DFT results

## W2Mo3C5 [P-6m2]
MACE-MPA-0 (machine-learned potential) results
remark: without LO-TO splitting
highest zone-center phonon frequency: 647 cm-1

## Hf2S [P63/mmc]
r2SCAN meta-GGA results
density: 11.11 g/cm³
mean distance to the nearest neighbour: 2.627 Å
lattice constant a: 3.381 Å
lattice constant c: 11.74 Å
mean distance from the Hf site to its 3 nearest neighbours: 2.627 Å
experiment: density = 11 g/cm³ (x-ray), a = 3.377, c = 11.851 Å (powder, X-ray diffraction)

## AuSbS3 [Cmc21]
rVV10 results
lowest optical phonon at the zone centre (negative if imaginary): 10.10 cm⁻¹

## Cs2KZrOH5 [I4mm]
r2SCAN meta-GGA results
lattice constant a: 6.581 Å
lattice constant c: 9.558 Å
density: 3.347 g/cm³
mean distance to the nearest neighbour: 2.316 Å
shortest distance from Cs to its first shell of neighbours: 3.238 Å
longest distance from Cs to its first shell of neighbours: 3.469 Å

## TlNaAg2Se2 [P-3m1]
DFT (PBEsol) results
shear modulus (Hill average): 15.09 GPa
Young's modulus (Hill average): 39.94 GPa
elastic constant C11: 91.42 GPa
elastic constant C12: 57.23 GPa
elastic constant C13: 23.36 GPa
elastic constant C33: 29.49 GPa

## Hf3NbN4 [I4/mmm]
HSE06 hybrid DFT results
formation energy: -1.6 eV/atom

## SrCuF4 [I4/mcm]
HSEsol results
calculated band gap: 5.1 eV

## Sc4Ag4AlGa3 [Imm2]
DFT (PBEsol) results
remark: doubtful: the cell and its end members may not have kept one structure
energy of mixing from ScAgGa and ScAgAl in the P-6m2 structure: -1.210 meV/atom

## Pb2SiGe3 [P3m1]
HSE06 hybrid DFT results
formation energy: 0.3 eV/atom

## CuGaAl [P4/nmm]
MACE-MPA-0 (machine-learned potential) results
formation energy: -0.1 eV/atom

## Rb3La3S3Te2Se [Cm], on the lattice of K3La3S3Te2Se
DFT (PBEsol) results
static dielectric constant: 12

## Ga3Al2N4As [R3m]
DFT (PBEsol) results
formation energy: -0.7 eV/atom

## MgYAlSn2 [P3m1]
HSE03 results
bulk modulus: 56 GPa

## LaAuGa2 [R-3m], -3% biaxial strain in the (0001) plane
PET-MAD-S 1.6 (machine-learned potential) results
remark: without LO-TO splitting
highest zone-center phonon frequency: 196 cm-1

## TaVCr4Ga2 [I4/mmm]
MACE-MPA-0 (machine-learned potential) results
remark: without LO-TO splitting
highest zone-center phonon frequency: 270 cm-1

## In2Al3As2Sb3 [R3m], -4.5% biaxial strain in the (0001) plane, other dimensions held
r2SCANh results
calculated smallest direct gap: 1.402 eV